| Compound | Symmetry | Case | Theory | Result | measured |
|---|---|---|---|---|---|
| Sr₂MnFeO₆ | C2/m | - | r²SCAN | largest atomic magnetic moment 3.77 μ_B; magnetisation μ_0M 0.00 T; FM stabilisation energy against the most favourable competing order -39 meV per magnetic atom | - |
| Tl2HfO3 | Cmcm | - | r2SCAN+rVV10 | volume 18.2 Å^3/atom | - |
| Ti2V2Mo5C9 | P-6m2 | - | r²SCAN | formation enthalpy -0.43 eV per atom | - |
| YNiC₂ | Cc | - | r²SCAN | net spin moment 0.00 Bohr magnetons per atom | - |
| Ga4AlAs5 | I-4m2 | - | r²SCAN | density 4.96 g/cm^3; energy relative to competing phases 1 meV atom⁻¹; atomization energy per atom 3.42 eV per atom | - |
| TbPd₄Au₃ | I4/mmm | - | r²SCAN | formation enthalpy -0.51 eV per atom | - |
| BaPbF4 | P4/nmm | - | r2SCAN+rVV10 | density 6.86 g/cm^3; atomization energy per atom 4.85 eV per atom | - |
| VTeS | C2/m | double counting: fixed, kelvin: 600 | PBEsol+DMFT at 600 K with a fixed double counting, paramagnetic | DMFT-calculated electronic gap of the paramagnet 0.0 eV; mass renormalisation factor within DMFT 2.1; Sommerfeld parameter γ per f.u. in dynamical mean-field theory (DMFT) 14.0 mJ/(mol K²); largest long-lived local moment of the paramagnet along a single axis from dynamical mean-field theory 0.9 μ_B; max. local √⟨m_z²⟩ (DMFT) 2.02 μ_B | - |
| HfZr₅Ir₃ | Fmmm | compare: mixture | PBE against the same mixture | ΔE_PBE vs. competing-phase mixture 23 meV atom⁻¹ | - |
| BaLaZn₂Sn₂ | P-3m1 | - | r²SCAN | net spin moment 0.00 Bohr magnetons per atom | - |
| KTaS3 | P63mc | - | r2SCAN+rVV10 | volume 24.8 Å^3/atom | - |
| RbTlSe₂ | I4/mcm | - | HSE | computed minimum vertical gap between the valence and conduction bands 1.98 eV | - |
| terbium metaborate | Ibam | - | GGA-PBE | B_0 143 GPa | - |
| YMgRuH₆ | F-43m | - | r²SCAN | formation enthalpy -0.47 eV per atom | - |
| Ni₃Pd | R-3m | - | r²SCAN | net spin moment 0.68 Bohr magnetons per atom | Ni0.75Pd0.25 (alloy, Fm-3m): saturation moment per atom 0.59 μB |
| TaIrGa | P6₃/mmc | - | GGA-PBE | density 15.69 g/cm^3; energy relative to competing phases 19 meV atom⁻¹; atomization energy per atom 6.49 eV per atom; D(E_F) 0.49 per eV per atom | - |